{"formula": "Mg₃ZnO₄", "sg": "P4/mmm", "xc": "AM05", "theoretical VBM–CBM gap [eV]": 2.62}
{"formula": "MgHgZn₂O₄", "sg": "Pmm2", "xc": "HSE", "theoretical minimum direct energy gap [eV]": 1.510}
{"formula": "Cd₂SnPbGe₂P₂As₂", "sg": "P1", "case": "under biaxial strain of +0.8% in the (100) plane", "xc": "MACE-MPA-0 (machine-learned potential)", "E_strain [meV/atom]": 0.469, "mean in-plane stress σ∥ (positive = tensile) [GPa]": 0.363}
{"formula": "In₄AlPAs₄", "sg": "R3m", "case": "-1% [112̄0] uniaxial strain", "xc": "HSE", "theoretical minimum direct energy gap [eV]": 0.908, "E_strain [meV/atom]": 0.766, "σ_uniaxial (tensile > 0) [GPa]": -0.919}
{"formula": "Pb₄CdS₃Se₂", "sg": "I4mm", "xc": "r²SCAN", "reciprocal of the direction-averaged inverse hole effective mass [m₀]": 0.246}
{"formula": "YPtP", "sg": "P6̄m2", "xc": "r²SCAN", "formation energy from the elements [eV/atom]": -1.53}
{"formula": "PdZr₂", "sg": "I4/mcm", "xc": "BLYP", "near-Fermi-level density of states (DOS, window half-width ≈ 0.2 eV) [states/eV per atom]": 1.311}
{"formula": "LiScAlBiO₆", "sg": "R3", "xc": "GGA-PBEsol", "remark": "without LO-TO splitting", "top zone-centre optical mode [cm-1]": 669}
{"formula": "Hf2Pt2GeSn", "sg": "R3m", "xc": "r²SCAN", "reciprocal of the direction-averaged inverse hole effective mass [m₀]": 0.348}
{"formula": "oxide argyrodite Li₆PO₅Br", "xc": "GGA-PBEsol", "lowest zone-center optical phonon frequency (negative if imaginary) [cm-1]": 88.65}
{"formula": "ScNaSe2", "sg": "R3m", "case": "on the lattice of ScAgSe2", "xc": "HSE", "theoretical minimum direct energy gap [eV]": 3.230}
{"formula": "Y₂Se₃", "sg": "R3̄c", "xc": "AM05", "reciprocal of the direction-averaged inverse hole effective mass [m₀]": 0.423}
{"formula": "Pd₂CuAl₄", "sg": "P4/mmm", "xc": "PET-MAD-S 1.6 (machine-learned potential)", "lowest zone-center optical phonon frequency (negative if imaginary) [cm-1]": 102.2}
{"formula": "scheelite LaNbO₄", "case": "+3% [001] uniaxial strain", "xc": "PET-OMat-S (machine-learned potential)", "cell volume per atom [Å3/atom]": 14.7, "measured": "unstrained LaNbO4 (C2/c): volume 13.95 Å³/atom (diffraction)"}
{"formula": "InAl₂NAs₂", "sg": "P3m1", "case": "under biaxial strain of -3% in the (0001) plane", "xc": "LDA", "cell volume per atom [Å3/atom]": 18.8}
{"formula": "Nd₂AuZnSi₂", "sg": "P6̄m2", "xc": "r²SCAN", "magnetic moment [Bohr magnetons per atom]": 1.22}
{"formula": "Cs₂SrPb₂Se₄", "sg": "C2/m", "xc": "optPBE-vdW", "formation energy from the elements [eV/atom]": -1.16}
{"formula": "V₂NbMoC₃", "sg": "R3m", "xc": "SevenNet-l3i5 (machine-learned potential)", "cell volume per atom [Å3/atom]": 11.1}
{"formula": "CsO₄I", "sg": "F4̄3m", "xc": "PBEsol+D3(BJ)", "formation energy from the elements [eV/atom]": -0.69}
{"formula": "Ba2Sn3O8", "sg": "C2/m", "case": "+1.5% biaxial strain in the (001) plane, other dimensions held", "xc": "r²SCAN", "remark": "without LO-TO splitting", "top zone-centre optical mode [cm-1]": 603}
{"formula": "ZnGaAsS", "sg": "R3m", "case": "under biaxial strain of +1.5% in the (0001) plane", "xc": "PBEsol on HSE06 bands + spin-orbit coupling", "spherically averaged electron mobility μn (300 K) [cm² V⁻¹ s⁻¹]": 1218, "mean μe in the strained plane at 300 K [cm² V⁻¹ s⁻¹]": 1249, "electron mobility perpendicular to the strained plane at 300 K [cm² V⁻¹ s⁻¹]": 1156, "μh (300 K, directional average) [cm² V⁻¹ s⁻¹]": 256.3, "mean mobility of holes parallel to the strained plane at 300 K [cm² V⁻¹ s⁻¹]": 357.9, "μp normal to the strained plane at 300 K [cm² V⁻¹ s⁻¹]": 53.27}
{"formula": "IrAgCu₂", "sg": "P4/mmm", "case": "external pressure of 10 GPa", "xc": "HSE", "theoretical VBM–CBM gap [eV]": 0.00}
{"formula": "MnP-type PtGe", "sg": "Pnma", "case": "-1.5% biaxial strain in the (100) plane", "xc": "r²SCAN", "lowest zone-center optical phonon frequency (negative if imaginary) [cm-1]": 41.07}
{"formula": "Sc₂InGaO₆", "sg": "P3̄m1", "xc": "HSE", "cell volume per atom [Å3/atom]": 12.1}